SbSBr (antimony sulfide bromide) (Pnma), point defect Pb(Sb), 25% Pb-doped by PBE+D3 -> calculated widest gap near the Fermi level 1.579 eV, calculated gap between filled and empty levels 0.000 eV; vs experiment: undoped SbSBr (Pnma): optical gap = 2.22 eV (optical absorption)
MnNa₂Cl₄ (Pbam), neutral point defect Va(Cl) (4-fold site), periodic cell with 28 atoms by GGA-PBEsol -> calculated widest gap near the Fermi level 1.223 eV, calculated gap between filled and empty levels 0.000 eV
AlInAs₂ (R3m) by RPBE -> calculated widest gap near the Fermi level 0.619 eV, calculated gap between filled and empty levels 0.619 eV
SiO₂ (silicon(IV) oxide) (P6₃22) by mBJ -> calculated widest gap near the Fermi level 8.715 eV, calculated gap between filled and empty levels 8.715 eV; vs experiment: SiO2 (amorphous, fused silica): band gap = 9.0 eV (298 K)
Sb₄AsTe₄Br, point defect Mg(Sb) (site 4 of 4) in a sheet, 25% Mg-doped by PBE+D3(BJ) -> calculated widest gap near the Fermi level 0.719 eV, calculated gap between filled and empty levels 0.000 eV
HfZr3O8 (P-4m2), neutral O vacancy (site 3 of 4), 48-atom cell by GGA-PBE -> calculated widest gap near the Fermi level 2.722 eV, calculated gap between filled and empty levels 1.121 eV
Zr₃S₂Se₄ (P3̄m1) by PBE0@PBE -> calculated widest gap near the Fermi level 1.858 eV, calculated gap between filled and empty levels 1.858 eV
SnSSe (P3̄m1), point defect P(Se), (0001) biaxial strain ε∥ = -0.8% (ordered-cell indexing), 1 of 8 sublattice sites by PBE+D3(BJ) (remark: doubtful: the moment doesn't fit the electron count, so bands are partly filled on this k-mesh) -> calculated widest gap near the Fermi level 0.529 eV, calculated gap between filled and empty levels 0.000 eV; vs experiment: SnSSe (alloy, P-3m1): band gap = 1.59 eV (nanostructure, diffuse reflectance)
Hf3ZrS5Se3 (Pm) by PBE+D3(BJ) -> calculated widest gap near the Fermi level 0.457 eV, calculated gap between filled and empty levels 0.457 eV
Al₃YN₄ (Cm), point defect C(N) (site 3 of 8), 6.25% C-doped by GGA-PBE -> calculated widest gap near the Fermi level 1.610 eV, calculated gap between filled and empty levels 0.315 eV
Ti₃HfO₈ (Immm), neutral point defect Hf(Ti) (site 2 of 2), periodic cell with 36 atoms by GGA-PBE -> calculated widest gap near the Fermi level 2.058 eV, calculated gap between filled and empty levels 2.058 eV
ZnCdSSe (P3m1), point defect Cu(Zn), sublattice concentration 1/9 by HSE (remark: doubtful: the step to a band edge, which was taken from another method's bands, may not hold here) -> calculated widest gap near the Fermi level 1.274 eV, calculated gap between filled and empty levels 0.146 eV; vs experiment: Cd0.5Zn0.5S0.5Se0.5 (wurtzite, P63mc): band gap = 2.45 eV (film, 300 K, optical transmission)
Ge₄Si (P1̄), neutral point defect Si(Ge) (site 4 of 4), periodic cell with 30 atoms by WC -> calculated widest gap near the Fermi level 0.235 eV, calculated gap between filled and empty levels 0.235 eV; vs experiment: undoped Ge0.8Si0.2 (diamond, random alloy, Fd-3m): band gap = 0.85 eV (300 K)
ScYSi₂O₇ (C2), point defect Al(Si), sublattice concentration 1/6 by PBE0 -> calculated widest gap near the Fermi level 4.927 eV, calculated gap between filled and empty levels 2.431 eV, net spin moment of the cell 1 μB, largest spin moment on one atom 0.635 μB
Al₃Ga₄As₇ (R3m) by B3LYP+D4 -> calculated widest gap near the Fermi level 1.938 eV, calculated gap between filled and empty levels 1.938 eV
trigonal lithium metaniobate, point defect Mn(Li), sublattice concentration 1/8 by r²SCAN (remark: doubtful: the moment doesn't fit the electron count, so bands are partly filled on this k-mesh) -> calculated widest gap near the Fermi level 1.580 eV, calculated gap between filled and empty levels 0.000 eV; vs experiment: undoped LiNbO3 (R3c): optical gap = 3.83 eV (optical absorption)
H₂MnO₂ (C2/m) by HSEsol -> calculated widest gap near the Fermi level 3.018 eV, calculated gap between filled and empty levels 3.018 eV, largest spin moment on one atom 4.585 μB; vs experiment: H2MnO2 (trigonal, P-3m1): ordered moment = 4.9 μB (for Mn, 4.2 K)
Cd₄SSe₃ (P3m1) by GGA-PBEsol -> calculated widest gap near the Fermi level 0.572 eV, calculated gap between filled and empty levels 0.572 eV
Al₃InO₆ (R3), neutral point defect Liᵢ, periodic cell with 40 atoms by GGA-PBEsol -> calculated widest gap near the Fermi level 3.451 eV, calculated gap between filled and empty levels 0.000 eV
PbSn₃Co₄Nb₄ (P4̄3m) by GGA-PBE -> calculated widest gap near the Fermi level 0.941 eV, calculated gap between filled and empty levels 0.941 eV
HfTiO₄ (hafnium titanate) (Pc), neutral point defect Va(O) (next to 2 Hf and 2 Ti), periodic cell with 24 atoms by r²SCAN (remark: doubtful: a label or description may not fit the structure that was computed) -> calculated widest gap near the Fermi level 2.442 eV, calculated gap between filled and empty levels 0.893 eV; vs experiment: HfTiO4 (orthorhombic, Pbcn): optical gap = 3.42 eV (film, annealed, indirect allowed transition, XPS Hf:Ti 0.38:0.62, optical absorption)
β-Si3N4 (P63/m), Al substituting for Si, 1 in 12 by GGA-PBE -> calculated widest gap near the Fermi level 4.185 eV, calculated gap between filled and empty levels 0.000 eV; vs experiment: undoped Si3N4 (amorphous): band gap = 5.0 eV (approximate value)
Pb₅S₃Se₂ (C2/m) by DFT-LDA -> calculated widest gap near the Fermi level 0.263 eV, calculated gap between filled and empty levels 0.263 eV
Al₃GaMg₂O₈ (P1) by r²SCAN -> calculated widest gap near the Fermi level 4.204 eV, calculated gap between filled and empty levels 4.204 eV